Computed values

At the DFT-r2SCAN level, HfSnSi2O8 (I-4m2) shows an effective mass of electrons of 0.43 m0.
According to DFT-PBE, In3Al2As2Sb3 (Imm2) (+4.5% shear strain between [010] and [100]) has a calculated Eg of 0.00 eV.
According to DFT-PBE, K3RbCr2O8 (P-3m1) (remark: doubtful) has a min. optical phonon freq. at Γ (imag. as negative) of -60.77 cm⁻¹.
At the DFT-r2SCAN level, ZrTi4Nb3N8 (R3m) (+3% uniaxial strain along [0001]) shows a V/N of 10.4 Å³/atom.
At the DFT-PBEsol level, Sc4InN5 (R-3m) (+2% biaxial strain in the (0001) plane) shows an effective mass of electrons of 0.38 m0.
According to DFT-PBE, a two-dimensional crystal of InGaS2 (on the lattice of InGaSe2) has an ionization potential of 6.11 eV.
According to DFT-PBEsol, Cs2AgSbBr6 (P4/mmm) (at 6 GPa) has a calculated Eg of 0.00 eV. Measurements on Cs2AgSbBr6 (double perovskite, Fm-3m) at ambient pressure find a band gap of 1.64 eV (indirect).
According to DFT (LDA), Pb2TiSnO6 (Pmm2) has an effective mass of electrons of 0.57 m0.
According to PET-OMat-S (machine-learned potential), VMn3O8 (C2/m) (remark: without LO-TO splitting) has a maximum zone-center phonon frequency (no LO-TO splitting) of 700 cm⁻¹.
According to MACE-MPA-0 (machine-learned potential), H2CdGeO4 (Pm) (-0.5% biaxial strain in the (001) plane) has a strain energy Es of 0.303 meV per atom and a mean in-plane stress σ∥ (positive = tensile) of -1.037 GPa.
At the PBE+D3(BJ) level, Mo2SSe2Te (P-3m1) shows a V/N of 20.1 Å³/atom.
According to r2SCAN+rVV10, ZrTiO4 (P-4m2) (remark: doubtful) has a harmonic mean of the directional hole effective masses of 1.624 m0.
According to PET-OMat-S (machine-learned potential), MgAlPO5 (P2_1/c) (+1.12% shear strain between [010] and [001]) (remark: without LO-TO splitting) has a maximum zone-center phonon frequency (no LO-TO splitting) of 1140 cm⁻¹.
According to PET-MAD-S 1.6 (machine-learned potential), NbZn2 (Fd-3m) has a formation enthalpy of -0.25 eV atom⁻¹.
According to PBE0@PBE, PbCl2 (Fm-3m) has a calculated Eg of 5.03 eV. Experimentally, PbCl2 (orthorhombic, Pnma) has a band gap of 4.88 eV (298 K).
At the WC level, Na2CoGeO4 (Pmn2_1) (spins ferromagnetic) shows a V/N of 13.4 Å³/atom. As measured, Na2CoGeO4 (Pc) has a volume of 13.38 Å³/atom (diffraction).